Simulation summary

- BeS5Zn4 in I-4: r2SCAN meta-GGA computed smallest direct band-gap energy Eg,dir 3.22 eV
- Ag2In2S5Zn in C2221: HSE06 hybrid DFT computed smallest direct band-gap energy Eg,dir 1.74 eV
- FeSi-type RuSi: HSE06 hybrid DFT computed smallest direct band-gap energy Eg,dir 0.83 eV, ρ 8.35 g/cm³, E_compound − E_competing phases -105 meV per atom; vs lab value: band gap = 0.31 eV (activated resistivity), density = 8.25 g/cm³ (FeSi type)
- As4Ga4HgS in Cm: HSE06 hybrid DFT computed smallest direct band-gap energy Eg,dir 1.07 eV, bandgap calculated with spin–orbit coupling (SOC) 0.99 eV, ρ 5.74 g/cm³, E_compound − E_competing phases 5 meV per atom
- Al5O12Sc3 in Ia-3d: HSE06 hybrid DFT computed smallest direct band-gap energy Eg,dir 5.90 eV, ρ 3.87 g/cm³, E_compound − E_competing phases 32 meV per atom
- Br4CdMg in R-3m: HSE06 hybrid DFT computed smallest direct band-gap energy Eg,dir 4.51 eV
- AsCdInS in R3m: HSE06 hybrid DFT computed smallest direct band-gap energy Eg,dir 0.87 eV
- Cu2Ti3V(PO4)6 in P1: r²SCANh computed smallest direct band-gap energy Eg,dir 0.29 eV, ρ 3.36 g/cm³, E_compound − E_competing phases 16 meV per atom
- alpha-Hf2O9P2 in C2/m: HSE06 hybrid DFT computed smallest direct band-gap energy Eg,dir 6.97 eV
- Cd2TeO5 in C2/c: PBE0 computed smallest direct band-gap energy Eg,dir 3.11 eV, ρ 6.93 g/cm³, E_compound − E_competing phases 19 meV per atom
- MnO3Sc in P21/c: HSE06 hybrid DFT computed smallest direct band-gap energy Eg,dir 2.90 eV
- Cl5In2Sc in Pnma: HSE06 hybrid DFT computed smallest direct band-gap energy Eg,dir 3.90 eV